Simulation summary

| crystal | symmetry | theory | remark | result | observed |
|---|---|---|---|---|---|
| Fm-3m Pt(111) on P63mc BeO(11-20) | - | r²SCAN+rVV10 with HSE06 band edges | this method failed a lab check: a barrier's change between two metals on one substrate | Schottky barrier Φn 5.67 eV; Schottky barrier Φp 3.92 eV | - |
| I4mm BaSrTi2O6(110) [perovskite (100)] on F-43m InP(110) | - | r²SCAN+rVV10 with HSE06 band edges | - | Ev(film) - Ev(substrate) -1.86 eV; Ec(film) - Ec(substrate) 0.0620 eV | - |
| Au (110) (Fm-3m) on KBiS2 (10-14) (R-3m), lattice match 2 | - | r²SCAN+rVV10 | this method failed a lab check: work of separation | ideal work of separation 0.907 J/m^2 | - |
| Hf (10-11) (P6_3/mmc) on ZrRu (110) (Pm-3m) | - | r²SCAN+rVV10 | - | ideal work of separation 3.93 J/m^2; shortest film–substrate distance 2.57 Å; work function difference (film minus the substrate) -0.263 eV | - |
| LaPtGe2 | Immm, orthorhombic | r2SCAN | - | calculated density 9.53 g/cm3; decomposition energy (negative if stable) 20 meV per atom; cohesive energy of the solid 5.33 eV per atom; total density of states (TDOS) at EF 0.31 per eV per atom | - |
| Pt (100) (Fm-3m) on Lu2O3 (110) (Ia-3), lattice match 3 | - | r²SCAN+rVV10 | - | shortest film–substrate distance 2.05 Å; dipole-induced potential shift at the interface 2.13 eV | - |
| Ca2Sn (001) (Pnma)/HfO2 (100) (Pca2_1) | - | r²SCAN+rVV10 with HSE06 band edges | - | Ev(film) - Ev(substrate) 5.17 eV; Ec(film) - Ec(substrate) -0.491 eV | - |
| NbN (10-12) (P-6m2) deposited on AgIn5Se8 (001) (P-42m), lattice match 2 | - | r²SCAN+rVV10 with HSE06 band edges | this method failed a lab check: a barrier's change between two metals on one substrate | Schottky barrier Φn 0.915 eV; Schottky barrier Φp 0.266 eV | - |
| Tl2ZrO3 | P2_1/m, monoclinic | r2SCAN | - | mass of Al taken up in step 1 relative to initial sample mass 2.5 % | - |
| La (0001) (P6_3/mmc) on ZrO2 (110) (P2_1/c) | - | r²SCAN+rVV10 | - | shortest film–substrate distance 2.36 Å; dipole-induced potential shift at the interface 1.22 eV | - |
| rutile niobium(IV) oxide | P4_2/mnm, tetragonal | r2SCAN | - | K0 254 GPa | NbO2 (distorted rutile (alpha), I41/a): bulk modulus = 230 GPa (powder, equation of state from x-ray diffraction) |
| ScTaO4 (010) (P2/c)/LiOH (001) (P4/nmm) | - | r²SCAN+rVV10 with HSE06 band edges | - | Ev(film) - Ev(substrate) 0.627 eV; Ec(film) - Ec(substrate) 0.233 eV | - |